Simulation summary

Formula & Space group & System & Theory & Remark & Result & measured \\
\hline
alpha-CaSiN2 & - & - & r2SCAN meta-GGA & - & magnetization M 0.0 μB/atom & - \\
rhombohedral PbLa7GaAl7O24 & R3 & (11-20) slab & r2SCAN meta-GGA & - & E_surf 1.4 J m-2 & - \\
Ti2TaGe2C2 & R-3m & - & r2SCAN meta-GGA & - & ΔE_f -0.7 eV/atom & - \\
rhombohedral Ti3H & R-3m & - & r2SCAN meta-GGA & - & mass density 4.40 g cm⁻³; decomposition energy (negative if stable) 51 meV atom⁻¹; cohesive energy E_c 4.26 eV/atom; density of states at the Fermi level 0.66 per eV per atom & - \\
MoTe2 & P63/mmc & - & HSE06+D3 & - & cell volume per atom 23 A^3/atom & volume 24.96 Å³/atom (diffraction) \\
cubic MoO3 & P2_13 & - & r2SCAN meta-GGA & - & modulus of rigidity 36 GPa; E-modulus 75 GPa & - \\
orthorhombic AgInSnSe2S2 & Imma & - & r2SCAN+rVV10 & - & cell volume per atom 24 A^3/atom & - \\
monoclinic Na11Nb4O16 & C2/m & - & r2SCAN meta-GGA & - & modulus of rigidity 40 GPa; E-modulus 100 GPa & - \\
orthorhombic Ca7AgCu6O12Cl4 & Amm2 & - & r2SCAN+rVV10 & - & calculated VBM–CBM gap 0.0 eV & - \\
trigonal Ca3TeO6 & P-31c & - & derived from HSE06, and from the study of self-trapping (r2SCAN, with the carrier's self-interaction removed), with any spin-orbit correction & - & calculated energy gap, corrected for any spin-orbit coupling, minus the depth of the self-trapped electron state below the CBM 3.02 eV & - \\
tetragonal FeAlN & P4/mmm & - & r2SCAN meta-GGA & the magnetic order is undecided & maximum local magnetic moment 2.74 Bohr magnetons; magnetisation μ_0M 1.07 T; absolute spin polarisation at the Fermi level 70 %; energy of the lowest non-ferromagnetic order relative to the ferromagnetic state 0.0 meV per magnetic atom & - \\
KAgAl3 & I4mm & - & r2SCAN meta-GGA & - & bulk modulus B_0 48 GPa & - \\
tetragonal Cu(NO3)2 & I4_1/a & (001) slab & r2SCAN+U+rVV10 & - & E_surf 0.1 J m-2 & - \\
monoclinic GdCuCd7Zn7Te8Se8 & Cm & (201) slab & r2SCAN+rVV10 & - & E_surf 0.5 J m-2 & - \\
orthorhombic CdBe2S3 & Cmc2_1 & - & r2SCAN meta-GGA & - & bulk modulus B_0 83 GPa & - \\
orthorhombic BeGeN2 & Pmc2_1 & - & DD-RSH-CAM with spin-orbit coupling & - & offset of the lowest direct gap above the band gap calculated with DD-RSH-CAM 0.00 eV & - \\
tetragonal FeCo3Ga4 & P4/mmm & - & r2SCAN meta-GGA & - & formation energy E_f of the most favorable swap defect between two different elements 0.27 eV & - \\
tetragonal PdHf2Te2 & I4/mmm & - & GGA-PBEsol & - & mass density 11.07 g cm⁻³; decomposition energy (negative if stable) 169 meV atom⁻¹; density of states at the Fermi level 0.75 per eV per atom & - \\
tetragonal Rb2CaO2 & I-42d & - & r2SCAN meta-GGA & - & magnetization M 0.0 μB/atom & - \\
monoclinic CuAu8In7Se16 & P2 & - & r2SCAN meta-GGA & - & maximum local magnetic moment 0.38 Bohr magnetons; magnetisation μ_0M 0.00 T; energy of the lowest non-ferromagnetic order relative to the ferromagnetic state -5 meV per magnetic atom & - \\
orthorhombic ZnMoTeO6 & P2_12_12 & (001) slab, slab: large & RPBE & - & DFT-RPBE OH adsorption energy 2.32 eV & - \\
ThGeO & Cmcm & (130) surface & r2SCAN meta-GGA & - & molecular NH3 adsorption energy (DFT, r2SCAN) -0.97 eV & - \\
orthorhombic Rb2Si2O5 & Ibam & - & HSE06 hybrid DFT & - & calculated VBM–CBM gap 5.9 eV & - \\
Pt3Sn5Ge & I-4m2 & - & r2SCAN meta-GGA & - & ΔE_f -0.4 eV/atom & - \\